Within PBEsol, ordered MgHf₀.₅Ti₀.₅O₃ in R3, rhombohedral (-0.75% strain applied along the [0001] axis) is found to have a lowest optical phonon at the zone centre (negative if imaginary) of 188.5 cm⁻¹, a mean electronic relative permittivity of 4.746, a long-wavelength refractive index (mean over directions) of 2.178 and a birefringence (extraordinary less ordinary index) of -0.058.

Within GFN1-xTB (tight binding), ordered W₀.₇₅Mo₀.₂₅Se₂ in P6̄m2, hexagonal ((0001)-plane biaxial strain: -1.2%) (remark: doubtful: it relaxed to a cell whose proportions differ from the given one's by over 8%) is found to have an energy relative to the unstrained cell of 3.304 meV/atom and a mean in-plane stress, positive in tension of -2.365 GPa.

Pd8Te in I4/mmm (-2% uniaxial strain along [001]) was studied in PBEsol, where its volume equals 15.1 Å³ per atom.

AlGe₂InSr in P3m1, trigonal was studied in RPA@r2SCAN, where its formation energy equals -0.39 eV per atom.

AsGeNi₂Y in I4mm, tetragonal was studied in LDA, where its density of states within about 0.2 eV of the Fermi level equals 0.438 states/eV per atom.

Mg4Cd2TeSe5 in P1 (+2% uniaxial strain along [001]) was studied in HSE06, where its calculated smallest direct gap equals 2.606 eV.

C₃Ga₂Hf₅ in R3̄m, rhombohedral (at a pressure of 12 GPa) was studied in PBEsol, where its density of states within about 0.2 eV of the Fermi level equals 0.236 states/eV per atom.

Within GW (G₀W₀@PBEsol), cesium tin fluoride (CsSnF₃) in R3c, rhombohedral is found to have a calculated band gap of 6.09 eV.

ordered In₀.₈Ga₀.₂As₀.₂Sb₀.₈ in R3m, rhombohedral (at a pressure of 1.5 GPa) was studied in PET-OMat-S (machine-learned potential) (remark: without LO-TO splitting), where its highest zone-center phonon equals 205 cm⁻¹.

Within HLE16, Al₂In₅P₇ in R3m, rhombohedral is found to have a calculated band gap of 1.67 eV.

Within PET-OMAD-S (machine-learned potential), chalcopyrite zinc silicon phosphide is found to have a volume of 18.7 Å³ per atom.

Within PBEsol, CaInLa₂ in P4/mmm, tetragonal is found to have a density of 5.531 g/cm³, a mean distance to the nearest neighbour of 3.372 Å, a lattice constant a of 4.180 Å, a lattice constant c of 7.434 Å and a mean distance from the In site to its 8 nearest neighbours of 3.372 Å.

Cs₂I₄InRb in P2/m, monoclinic was studied in r2SCAN+rVV10, where its formation energy equals -1.62 eV per atom.

Within HSE06, LiRuSnTa in F4̄3m, cubic is found to have a calculated band gap of 1.29 eV.

Within LDA, manganese telluride (MnTe) in Cmc2₁, orthorhombic (+1.6% strain applied along the [100] axis) is found to have a calculated band gap of 1.21 eV. In the lab, unstrained MnTe (P63/mmc) shows a band gap of 1.27 eV.

magnesium iodide (MgI₂) in R3̄m, rhombohedral was studied in PBEsol+D3(BJ), where its lowest optical phonon at the zone centre (negative if imaginary) equals 68.67 cm⁻¹.

In₂OY₆ in Fm3̄m, cubic was studied in LDA, where its density of states within about 0.2 eV of the Fermi level equals 0.790 states/eV per atom.

Within HSE06, AsBa in P6̄m2, hexagonal (cell parameters taken from BaSb) is found to have a calculated band gap of 0.59 eV.

Within r²SCAN, Ge3STe2 in Cm is found to have a formation energy of -0.07 eV per atom.

Within PBEsol, MnP-type tungsten phosphide in Pnma, orthorhombic (+2% strain applied along the [100] axis) is found to have a phonon-limited resistivity at 300 K of 36.4 μΩ cm. In experiments on unstrained WP (orthorhombic MnP-type (B31), Pnma), the resistivity is 40 μΩ cm (single crystal, 295 K, four-probe resistivity).

Within PBEsol, BiOPSr₄ in I4mm, tetragonal is found to have a formation energy of -1.57 eV per atom.

ordered Sc₂P₀.₅As₀.₅Bi in P2/m, monoclinic (at a pressure of 0.5 GPa) was studied in r²SCAN (remark: without LO-TO splitting), where its highest zone-center phonon equals 283 cm⁻¹.

BrLi₁₀N₃ in P6̄m2, hexagonal was studied in PBEsol, where its volume equals 12.8 Å³ per atom.

Within vdW-DF-C09, ordered In₀.₅Ga₀.₅S₀.₇₅Se₀.₂₅ in Cm, monoclinic (remark: doubtful: it includes the strain energy of another functional's geometry) is found to have a formation energy of -0.70 eV per atom.